{"compound": "Co₄Al₃Si", "space_group": "No. 123", "system": "at p = 2.5 GPa", "method": "DFT (r2SCAN)", "average volume per atom [Å3/atom]": 11.0}
{"compound": "Fr₄Mg₂Se₃S", "space_group": "No. 8", "method": "DFT-PBEsol", "formation enthalpy [eV atom⁻¹]": -1.21}
{"compound": "ScIn₂Te₄", "space_group": "No. 74", "method": "SevenNet-l3i5 (machine-learned potential)", "remark": "without LO-TO splitting", "highest Γ-point phonon frequency [1/cm]": 195}
{"compound": "Ni3Sn2Bi", "space_group": "Cmcm", "method": "SCAN", "remark": "doubtful: it includes the strain energy of another functional's geometry", "formation enthalpy [eV atom⁻¹]": -0.15}
{"compound": "ScHf₂Fe₉", "space_group": "No. 166", "method": "PET-OMat-S (machine-learned potential)", "Hill-averaged shear modulus GH [GPa]": 68.00, "Young's modulus E in the Hill approximation [GPa]": 170.9, "second-order elastic constant C11 [GPa]": 211.2, "second-order elastic constant C12 [GPa]": 71.96, "second-order elastic constant C13 [GPa]": 63.53, "second-order elastic constant C33 [GPa]": 232.5}
{"compound": "Ni2Pd", "space_group": "P2/m", "method": "TM", "magnetic moment [μB/atom]": 0.59}
{"compound": "Ni₄Ru₃Al", "space_group": "No. 47", "method": "DFT-PBEsol", "DOS near EF (about ±0.2 eV) [states/eV per atom]": 1.158}
{"compound": "Pb2Zr3O8", "space_group": "C2/m", "system": "+0.5% biaxial strain in the (010) plane", "method": "DFT-PBEsol", "average volume per atom [Å3/atom]": 15.7}
{"compound": "Cd₃ZnS₂Te₂", "space_group": "No. 156", "method": "SevenNet-0 (machine-learned potential)", "compression modulus [GPa]": 41}
{"compound": "MnNbGaC", "space_group": "No. 187", "method": "DFT-PBEsol", "compression modulus [GPa]": 188}
{"compound": "TiIr", "space_group": "No. 123", "system": "-0.8% strain applied along the [110] axis", "method": "DFT (r2SCAN)", "average volume per atom [Å3/atom]": 14.8, "measured": "unstrained TiIr (P4/mmm): volume = 14.74 Å³/atom (diffraction)"}
{"compound": "Sc₉Al₃O₂", "space_group": "No. 164", "system": "-2.4% strain applied along the [112̄0] axis", "method": "MACE-MPA-0 (machine-learned potential)", "average volume per atom [Å3/atom]": 18.2}
{"compound": "MnP-type ZrTe", "space_group": "Pnma", "system": "at 3 GPa", "method": "DFT (LDA)", "average volume per atom [Å3/atom]": 22.9, "measured": "ZrTe (Pnma) at ambient pressure: volume = 24.20 Å³/atom (293 K, diffraction)"}
{"compound": "InGaN2", "space_group": "R3m", "system": "+1.2% shear strain between [11-20] and [1-100]", "method": "HSE06@PBE", "theoretical minimum direct band gap [eV]": 1.124, "measured": "In0.5Ga0.5N (alloy, wurtzite, P63mc): band gap = 1.75 eV (film, 295 K, optical absorption)"}
{"compound": "KBa₂O₆I", "space_group": "No. 148", "method": "GAM", "conduction-band effective mass [m0]": 0.62}
{"compound": "Ni5GaP", "space_group": "P4/mmm", "system": "-1% biaxial strain in the (100) plane", "method": "DFT (LDA)", "average volume per atom [Å3/atom]": 10.7}
{"compound": "Ir₂Ge₃", "space_group": "No. 15", "method": "DFT (r2SCAN)", "DOS near EF (about ±0.2 eV) [states/eV per atom]": 0.194}
{"compound": "Ba3Ni2O6", "space_group": "I4/mmm", "system": "-2.4% biaxial strain in the (100) plane, other dimensions held", "method": "DFT (r2SCAN)", "remark": "doubtful: two programs disagree under PBEsol", "strain energy Es [meV atom⁻¹]": 14.56}
{"compound": "Pt₆CoSi₇", "space_group": "No. 123", "method": "DFT (r2SCAN)", "DOS near EF (about ±0.4 eV) [states/eV per atom]": 0.383}
{"compound": "Al₁₃C₂", "space_group": "No. 166", "method": "HISS", "second-order elastic constant C33 [GPa]": 142.9, "second-order elastic constant C44 [GPa]": 27.87, "ν_VRH": 0.335, "longitudinal wave velocity of the polycrystalline aggregate [km/s]": 7.428, "polycrystalline shear wave velocity [km/s]": 3.704, "elastic Debye temperature θD [K]": 452.2}
{"compound": "MnFe2Si3", "space_group": "Cmmm", "method": "hybrid DFT (HSE06)", "remark": "doubtful", "Hill-averaged shear modulus GH [GPa]": 81.82, "Young's modulus E in the Hill approximation [GPa]": 185.9, "ν_VRH": 0.136, "longitudinal wave velocity of the polycrystalline aggregate [km/s]": 6.241, "polycrystalline shear wave velocity [km/s]": 4.051, "elastic Debye temperature θD [K]": 549.8}
{"compound": "C₄H₈CuN₂O₄", "space_group": "No. 14", "method": "r²SCAN+D3(BJ)", "magnetic moment [μB/atom]": 0.05}
{"compound": "Nb₃Mo₃SnGe", "space_group": "No. 146", "method": "r²SCAN+rVV10", "average volume per atom [Å3/atom]": 16.6}
{"compound": "BiInSe₂Te", "space_group": "No. 166", "method": "rev-vdW-DF2", "formation enthalpy [eV atom⁻¹]": -0.34}